Calculated properties

According to PBE+D3(BJ), Mo₂Re₂S₇Se (P3m1, #156) has a theoretical electronic band gap of 0.00 eV.
At the hybrid DFT (HSE06) level, LaGaB₂O₆ (R3, #146) shows a theoretical electronic band gap of 5.36 eV.
According to PBE+D3(BJ), CaMg2Bi2 (P-3m1) has a theoretical electronic band gap of 0.61 eV.
According to r2SCAN+D3(BJ)-ATM+SOC, ScB₅N₆ (P3m1, #156) has a theoretical electronic band gap of 0.00 eV.
At the DFT (r2SCAN) level, Cs4InVP4 (I222) (+6.75% shear strain between [010] and [100]) shows a theoretical electronic band gap of 0.54 eV.
In experiments on AgInO2 (R-3m), the band gap is 1.92 eV (α, delafossite). At the PBE+D3 level, AgInO₂ (R-3m, #166) shows a theoretical electronic band gap of 0.00 eV.
At the DFT (PBEsol) level, Sc₂Ga₂Al₃N₇ (Cm, #8) ((001)-plane biaxial strain: -3.6%) shows a theoretical electronic band gap of 1.89 eV.
When unstrained SnTe (Fm-3m) is measured, the band gap is 0.2 eV. At the B3PW91 level, rock-salt SnTe (Fm-3m, #225) (ε_[110] = +0.8%, uniaxial) (remark: doubtful: the run may have ended in a false, metastable or unconverged electronic or spin state) shows a theoretical electronic band gap of 0.00 eV.
According to DFT (LDA), HTiS₂ (Cmcm, #63) has a theoretical electronic band gap of 0.00 eV.
Measurements on InN (P63mc) find a band gap of 0.7 eV (wurtzite, 298 K, approximate). According to HSE03, wurtzite InN (P63mc) has a theoretical electronic band gap of 0.39 eV.
According to LDA (VWN), Cu2AuAg (Pmm2) (+0.5% biaxial strain in the (001) plane) has a theoretical electronic band gap of 0.00 eV.
At the HSE06@PBE level, YLuTa2O8 (P2) shows a theoretical electronic band gap of 6.04 eV.